First-principles data

crystal; symmetry; system; measured; functional; remark; result
In4TeS; Amm2; -; -; HSE; -; formation enthalpy -0.2 eV per atom
Ni2PdPtSi2; P2_1/m; 2/2 superlattice; -; GGA-PBEsol; -; "reflectance (589 nm) 53.24 %; refractive index n (λ = 589 nm) 3.023; extinction coefficient κ (λ = 589 nm) 3.110; refractive index n (λ = 193 nm) 1.865; extinction coefficient κ (λ = 193 nm) 2.005"
MgSnSi2O6; -; sheet, two layers, parallel, Sn over Si; -; HSE06+D3; -; calculated bandgap 3.5 eV
Ni4CuAgPb2; Pmm2; 1/1 superlattice; -; r²SCAN; -; volume 15 A^3/atom
NaNbO3; P4mm; -; -; DD-RSH-CAM; -; median optical transition energy E_med 8.620 eV
Fe4Pt6CoNi; P4/mmm; 2 + 2 superlattice; -; HSE; -; "mean density of states in a window of roughly ±0.4 eV centred on EF 0.424 states/eV per atom; spin polarization near the Fermi level -49.15 %; largest local magnetic moment (spin contribution) 3.496 Bohr magnetons"
NiAuCuIn; P4_2/mmc; -; -; PBEsol+DMFT; -; "largest screened d-shell local moment in the paramagnetic phase 0.070 Bohr magnetons; maximum instantaneous local moment of a d shell 0.951 Bohr magnetons; QP mass enhancement 1.294"
L1₂-ordered Pt3Ag; -; -; volume = 14.83 Å³/atom (diffraction); LAK; -; volume 17 A^3/atom
Sc4InGaS2; P-6m2; 1/1 superlattice; -; SevenNet-l3i5 (machine-learned potential); -; formation enthalpy -1.2 eV per atom
Mn3Fe3Co2; P2_1/m; 2/2 superlattice; -; GGA-PBEsol; doubtful: the average over energy may be far from the value at the Fermi level itself, and can even change the other way; mean density of states in a window of roughly ±0.4 eV centred on EF 1.192 states/eV per atom
HfTaCr4; F-43m; -; -; GGA-PBEsol; -; bulk modulus B 234 GPa
MoRuSi; Pnma; -; -; HSE; -; calculated bandgap 0.0 eV
MgHfZr; P2/m; 1/1 superlattice; -; PET-MAD-S 1.6 (machine-learned potential); -; "Voigt–Reuss–Hill shear modulus 28.46 GPa; Young's modulus E in the Hill approximation 74.36 GPa; Poisson's ratio (Voigt–Reuss–Hill average) 0.306; polycrystalline longitudinal sound velocity 3.801 km s⁻¹; S-wave velocity of the polycrystalline material 2.008 km s⁻¹; θD from elastic constants 234.8 K"
Zr2Mn2Zn6CuHg; R3m; 1/1 superlattice; -; rMS-RPBEl; -; "mean density of states in a window of roughly ±0.4 eV centred on EF 0.534 states/eV per atom; spin polarization near the Fermi level -73.90 %; largest local magnetic moment (spin contribution) 3.141 Bohr magnetons"
Pb2CdSe3; Immm; -; -; GGA-PBEsol; -; volume 26 A^3/atom
InGaP2; Cmmm; 1/1 superlattice; -; mBJ; -; hole effective mass mh* harmonically averaged over directions 0.350 m0
Sc3TiPt2; P4/mmm; -; -; HSE; -; mean density of states in a window of roughly ±0.4 eV centred on EF 0.663 states/eV per atom
CoPb2; I4/mcm; -; -; MS-PBEl; -; calculated bandgap 0.0 eV
wurtzite HgTe; P6_3mc; -; HgTe (F-43m): volume = 33.70 Å³/atom (diffraction); LDA; -; volume 33 A^3/atom
WMoRuRh; P4mm; 1/1 superlattice; -; WC; doubtful: it includes the strain energy of another functional's geometry; formation enthalpy -0.1 eV per atom
L10 CoNi; P4/mmm; 1/1 superlattice; CoNi (alloy, Fm-3m): saturation moment per atom = 1.235 μB (magnetic induction); r²SCAN; -; magnetic moment 1.3 μB/atom
Sr2MgGa7; P-4m2; -; -; GGA-PBEsol; -; mean density of states in a window of roughly ±0.4 eV centred on EF 0.259 states/eV per atom
Mg4PdPtCu6; R-3m; 1/1 superlattice; -; r²SCAN; -; formation enthalpy -0.3 eV per atom
Ba2Au2GaSn; Pmc2_1; 1/1 superlattice; -; mBEEF; doubtful: it includes the strain energy of another functional's geometry; formation enthalpy -0.7 eV per atom